Calculated properties

| Compound | Symmetry | System | expt. | Method | Remark | Result |
|---|---|---|---|---|---|---|
| 6H-zinc sulfide | - | Sc_{Zn} defect (site 2 of 3), 1 of 18 replaced | undoped ZnS (6H, P63mc): band gap 3.84 eV | HSE06 | doubtful: the k-mesh, or the interpolation on it, may be too coarse | calculated widest band gap in the vicinity of the Fermi level 3.218 eV; largest local magnetic moment (spin contribution) 0.443 μB |
| orthorhombic La₃GaO₆ | No. 36 | - | - | PBEsol | - | calculated widest band gap in the vicinity of the Fermi level 3.845 eV; calculated energy separation between the highest filled and lowest empty states 3.845 eV |
| trigonal Pd₂AgS₃ | No. 164 | V_{Pd}⁰ defect (6-fold site), 36-atom supercell | - | mTASK | - | calculated widest band gap in the vicinity of the Fermi level 0.845 eV; calculated energy separation between the highest filled and lowest empty states 0.000 eV |
| Ca3Sb2S4Te2 | R-3m | P substituting for S (next to 3 Ca and 3 Sb), 1 in 16 | - | r²SCAN+D4 | - | calculated widest band gap in the vicinity of the Fermi level 1.162 eV; calculated energy separation between the highest filled and lowest empty states 0.033 eV |
| wolframite InTaO4 | P2/c | - | - | HSE06 | - | calculated widest band gap in the vicinity of the Fermi level 5.340 eV; calculated energy separation between the highest filled and lowest empty states 5.340 eV |
| cubic Hf3N4 | I-43d | As substituting for N, 1 in 16 | undoped Hf3N4 (I-43d): band gap 2.05 eV (soft X-ray absorption and emission spectroscopy) | PBEsol | doubtful: this method may have relaxed the cell to another structure than the given one | calculated widest band gap in the vicinity of the Fermi level 0.762 eV; calculated energy separation between the highest filled and lowest empty states 0.762 eV |
| trigonal ordered BeZn₂S₀.₅Se₂.₅ | No. 156 | S_{Se}⁰ defect (site 4 of 5), 48-atom supercell | - | r²SCAN+rVV10 | - | calculated widest band gap in the vicinity of the Fermi level 2.354 eV; calculated energy separation between the highest filled and lowest empty states 2.354 eV |
| SrP4 | P21/c | neutral P vacancy (3-fold site), 30-atom cell | - | HSE06 | - | calculated widest band gap in the vicinity of the Fermi level 1.034 eV; calculated energy separation between the highest filled and lowest empty states 1.034 eV; total spin magnetic moment of the cell 1 μB; largest local magnetic moment (spin contribution) 0.236 μB |
| chalcopyrite AgGaS2 | I-42d | Pd substituting for Ag, 12.5% Pd | undoped AgGaS2 (I-42d): band gap 2.62 eV (298 K) | HSE06 | - | calculated widest band gap in the vicinity of the Fermi level 1.729 eV; calculated energy separation between the highest filled and lowest empty states 1.729 eV; total spin magnetic moment of the cell 1 μB; largest local magnetic moment (spin contribution) 0.668 μB |
| Ba2LuInSe5 | P21 | neutral In-on-Lu antisite, 36-atom cell | - | r²SCAN | - | calculated widest band gap in the vicinity of the Fermi level 1.554 eV; calculated energy separation between the highest filled and lowest empty states 1.554 eV |
| monoclinic VB₂F₈ | No. 12 | v_{F}⁰ defect (site 1 of 3), 33-atom supercell | - | Hartree-Fock | - | calculated widest band gap in the vicinity of the Fermi level 12.66 eV; calculated energy separation between the highest filled and lowest empty states 12.66 eV |
| K4Ag2SbBi | Amm2 | neutral K vacancy (site 2 of 2), 32-atom cell | - | DD-PBE0 | - | calculated widest band gap in the vicinity of the Fermi level 1.114 eV; largest local magnetic moment (spin contribution) 0.079 μB |
| orthorhombic Hf₂Ni₂AlSb | No. 43 | - | - | PBEsol | - | calculated widest band gap in the vicinity of the Fermi level 0.507 eV; calculated energy separation between the highest filled and lowest empty states 0.507 eV |
| anatase titanium dioxide | No. 141 | Rh_{Ti} defect, 1 of 10 replaced | undoped TiO2 (anatase, I41/amd): band gap 3.2 eV | HSE06 | doubtful | calculated widest band gap in the vicinity of the Fermi level 1.874 eV |
| NiSnF6 | R-3 | Pt substituting for Sn, 1 in 4 | - | HSE06 | - | calculated widest band gap in the vicinity of the Fermi level 4.375 eV; calculated energy separation between the highest filled and lowest empty states 4.375 eV; total spin magnetic moment of the cell 8 μB; largest local magnetic moment (spin contribution) 1.816 μB |
| TaMoSe4 | - | Sb substituting for Se (next to 3 Ta) in a sheet, 1 in 24 | - | SG4 | - | calculated widest band gap in the vicinity of the Fermi level 0.820 eV; calculated energy separation between the highest filled and lowest empty states 0.000 eV |